Simulation summary

Formula & Symmetry & Case & Method & Work function φ [eV] & experiment \\
\hline
orthorhombic Ti$_{4}$Ta$_{5}$O & Immm & (101) slab & DFT (r2SCAN) & 4.3 & - \\
hexagonal Zr$_{5}$Al$_{3}$C & P6$_{3}$/mcm & (11$\bar{2}$0) slab & DFT (r2SCAN) & 4.4 & - \\
orthorhombic Nb$_{3}$W & Cmme & (001) slab & DFT (r2SCAN) & 4.7 & - \\
rhombohedral Mg$_{2}$AlB$_{4}$O & R$\bar{3}$m & (0001) slab & DFT (r2SCAN) & 4.0 & - \\
WTe & P63/m & (13-40) surface & r2SCAN+rVV10 & 5.0 & - \\
orthorhombic FeCoB & Fmmm & (101) slab & DFT (r2SCAN) & 4.2 & - \\
cubic K$_{2}$IrTaO$_{6}$ & Fm$\bar{3}$m & (210) slab & DFT (r2SCAN) & 4.5 & - \\
orthorhombic Hf$_{3}$CN & Fddd & (001) slab & DFT (r2SCAN) & 3.6 & - \\
Mg5Ga3 & I4/mcm & (101) surface & DFT (r2SCAN) & 3.8 & - \\
cubic Os$_{2}$TiAl & Fm$\bar{3}$m & (221) slab & DFT (r2SCAN) & 4.5 & - \\
rhombohedral Ta$_{6}$Zn$_{7}$ & R$\bar{3}$m & (20$\bar{2}$5) slab & DFT (r2SCAN) & 4.3 & - \\
orthorhombic vanadium monohydride (VH) & Cccm & (110) slab & DFT (r2SCAN) & 4.5 & - \\
orthorhombic Ba$_{3}$Au$_{4}$Al$_{4}$ & Immm & (103) slab & DFT (r2SCAN) & 2.6 & - \\
tetragonal Na$_{2}$BaO & P4/nmm & (111) slab & DFT (r2SCAN) & 2.1 & - \\
MnP-type nickel monogermanide & - & (011) slab, NM calculation & DFT (r2SCAN) & 4.7 & - \\
AgIr3O8 & Immm & (100) surface & DFT (r2SCAN) & 6.4 & - \\
CaAl3 & R-3m & (10-14) surface & DFT (r2SCAN) & 3.1 & - \\
tetragonal In$_{4}$GeTe$_{5}$ & I4/m & (130) slab & r2SCAN+rVV10 & 4.4 & - \\
tetragonal BaCu$_{4}$Al$_{4}$ & I4/mmm & (103) slab & DFT (r2SCAN) & 3.7 & - \\
Mn4FeAs4 & I4/m & (310) surface & DFT (r2SCAN) & 4.6 & - \\
Sc4Te4Se & C2/m & (101) surface & r2SCAN+rVV10 & 3.9 & - \\
hexagonal ScZrTc$_{4}$ & P6$_{3}$mc & (10$\bar{1}$0) slab & DFT (r2SCAN) & 3.7 & - \\
rhombohedral germanium(IV) selenide (GeSe$_{2}$) & R$\bar{3}$m & (0001) slab & r2SCAN+rVV10 & 5.8 & - \\
Cu5CdSn2Te4Se4 & P-42m & (101) surface & DFT (r2SCAN) & 5.0 & - \\
tetragonal Cu$_{2}$SCl & P$\bar{4}$m2 & (100) slab & DFT (r2SCAN) & 5.8 & - \\
Hf4Si3AsTe4 & P-42m & (001) surface & DFT-PBEsol & 4.6 & - \\
tetragonal NiZnAl$_{4}$ & P4/nbm & (001) slab, NM calculation & DFT (r2SCAN) & 4.3 & - \\
hexagonal LaSm$_{2}$Th$_{4}$N$_{7}$ & P6$_{3}$/mmc & (11$\bar{2}$2) slab & DFT (r2SCAN) & 2.6 & - \\
Y2NiS & Cmcm & (010) surface, no spin & DFT (r2SCAN) & 2.8 & - \\
monoclinic Sc$_{6}$O$_{5}$ & C2/m & (131) slab & DFT (r2SCAN) & 2.3 & - \\
monoclinic Na$_{4}$Pd$_{2}$O & C2/c & (041) slab & DFT-PBEsol & 2.4 & - \\
orthorhombic zinc tin nitride & Pna2$_{1}$ & (110) slab & DFT (r2SCAN) & 5.1 & ZnSnN2 (Pna21): work function = 4.04 eV (film, (001) face, UPS) \\